GGA-PBEsol gives Sr5Si3 (strontium silicide) in #140 (+0.5% (001) biaxial strain) (remark: doubtful) a density of electronic states g(E) within roughly 0.4 eV on either side of the Fermi level of 0.491 states/eV per atom. PET-OMat-S (machine-learned potential) gives B5N3As2 in #44 (remark: without LO-TO splitting) a highest phonon wavenumber at q = 0 (without LO–TO splitting) of 991 1/cm. GGA-PBE predicts that ErS (erbium sulfide) in #225 (remark: not the ground state) has an a of 5.569 Å, a volumetric mass density of 7.664 g/cm3 and an average nearest-neighbor distance ⟨d_NN⟩ of 2.785 Å. Measurements on ErS (Fm-3m) find a = 5.442 Å (diffraction) and a density of 8.38 g/cm³. GGA-PBEsol gives Co4Ag intermetallic in #5 (shear strain of +6.75% between the [100] and [010] directions) a density of electronic states g(E) within roughly 0.2 eV on either side of the Fermi level of 1.003 states/eV per atom, a spin polarisation near the Fermi level of -68.11 %, a largest atomic spin magnetic moment of 1.680 μ_B, a strain energy E_s of 10.72 meV atom⁻¹ and a shear stress of 4.164 GPa. DFT-LDA gives In5GaN6 (indium gallium nitride) in #156 (ε_[0001] = -1%, uniaxial) a cell volume per atom of 15 A^3/atom. GGA-PBE predicts that Ta2TiNbV2C4 in #6 has a volumetric mass density of 9.130 g/cm3, an average nearest-neighbor distance ⟨d_NN⟩ of 2.126 Å, an a of 5.339 Å, a b-axis lattice constant of 3.084 Å, a cell parameter along the c axis of 7.423 Å and a ∠(a, c) of the conventional cell of 103.8 degrees. r²SCAN predicts that ordered Hg0.5Zn0.5Al3 in #123 (+1.2% (110) biaxial strain) (remark: doubtful) has a strain energy E_s of 2.324 meV atom⁻¹. DFT-LDA gives AuCu3-type YIn3 in Pm-3m a density of electronic states g(E) within roughly 0.2 eV on either side of the Fermi level of 0.471 states/eV per atom. GGA-PBE gives NbAs (niobium arsenide) in #109 a cell volume per atom of 18 A^3/atom. Experimentally, it has a volume of 17.39 Å³/atom (diffraction). GGA-PBEsol gives ScAuZn intermetallic in #63 a lowest Γ-point phonon frequency excluding acoustic modes (imaginary reported as negative) of 64.04 1/cm. GGA-PBE predicts that ordered Si0.5Sn0.5 in #51 (-3.6% (100) biaxial strain) has a calculated bandgap energy of 0.0 eV. HSE06@PBE predicts that ordered KTa0.5Nb0.5O3 in #38 has a calculated minimum direct band gap of 5.943 eV.